Computed values

Cd$_{2}$In$_{3}$MnS$_{8}$ (R$\bar{3}$m, No. 166) by DFT (LDA) (remark: doubtful) -> V/N 21.0 Å³ per atom
rock salt CdTe, uniaxial strain ε = +1.6% along [001] by rMS-RPBEl -> V/N 28.3 Å³ per atom [experiment: unstrained CdTe (F-43m): volume = 34.01 Å³/atom (diffraction)]
ScZr$_{8}$ (P6/mmm, No. 191) by DFT-r2SCAN -> V/N 23.1 Å³ per atom
LaBiIn$_{2}$O$_{6}$ (Pmn2$_{1}$, No. 31), +0.5% (010) biaxial strain by DFT-PBEsol -> V/N 13.9 Å³ per atom